Calculated properties

crystal & symmetry & system & lab value & theory & remark & calculated electronic band gap [eV] \\
\hline
ordered SrCaSi₀.₇₅Ge₀.₂₅ & I4mm & - & - & HSE06 & - & 0.87 \\
Rh2Pd7 & P-31m & - & - & PBEsol & - & 0.00 \\
ordered AlAs₀.₅Sb₀.₅ & R3̄m & (010)-oriented surface, film thickness 5.7 Å & - & PBEsol & - & 0.00 \\
Mo2Si3C5 & Imm2 & (010) surface, 15.3 Å film & - & HSE06 & - & 0.00 \\
niobium(IV) sulfide & R3m & atomically thin sheet, 4L & bulk NbS2 (P63/mmc): band gap 0 eV (a metal, no gap) & PBEsol & - & 0.00 \\
In₄SbTe₃ & I4/mmm & (100)-oriented surface, film thickness 6.1 Å & - & HSE06 & - & 0.00 \\
zinc(II) bromide & I4̄2d & (110)-oriented surface, film thickness 6.1 Å & - & HSE12 & - & 5.05 \\
Nb2B3 & Cmcm & (001) surface, 4.7 Å film & - & r2SCAN & - & 0.00 \\
PtLi₆ & C2/m & - & - & r2SCAN & - & 0.00 \\
LaCu2P2 & P4/nmm & (100) surface, 6.3 Å film & - & PBEsol & - & 0.00 \\
Sr₂FeTaO₆ & - & (010)-oriented film, thickness: approx. 11 Å & - & HISS & not the ground state & 3.65 \\
ordered InTe₀.₅Se₀.₅ & P6₃mc & - & - & evGW0@r2SCAN & - & 1.17 \\
Si₂Se & Cmcm & - & - & mTASK & - & 0.73 \\
CsRb₂CdF₅ & Immm & - & - & SCAN & - & 4.94 \\
SrMg₄Ag₂ & P4₂/mnm & - & - & HSE12s & - & 0.00 \\
Au₅Cu & - & (010)-oriented film, thickness ≈ 8 Å, indexed as {11-20} in the underlying hexagonal cell & - & HISS & - & 0.00 \\
Pt3Si & C2/m & - & - & PBEsol & - & 0.00 \\
Pt₄AuCu & P4/mmm & (110)-oriented surface, film thickness 7.8 Å & - & HSE06 & - & 0.00 \\
MoPd5 & Cmmm & (010) surface, 17.4 Å film & - & MS-B86bl & - & 0.00 \\
VMnAl₂ & F4̄3m & - & - & PBEsol+DMFT & - & 0.33 \\
IrPTe & Pbca & (001)-oriented surface, film thickness 18.3 Å & - & LDA & - & 0.59 \\
Ti₇Nb₃ & - & (100)-oriented film, thickness ≈ 13 Å, indices referred to the ordered cell, Zr substituted for the outermost Ti & - & HISS & - & 0.00 \\
NbV₂Mo₃Si₂ & C2 & - & - & r2SCAN+D3(BJ) & - & 0.00 \\
Sr₂YCu₃O₆ & - & (101)-oriented film, thickness ≈ 11 Å, indices referred to the ordered cell, Ag substituted for the outermost Cu & - & HSE12 & - & 0.00 \\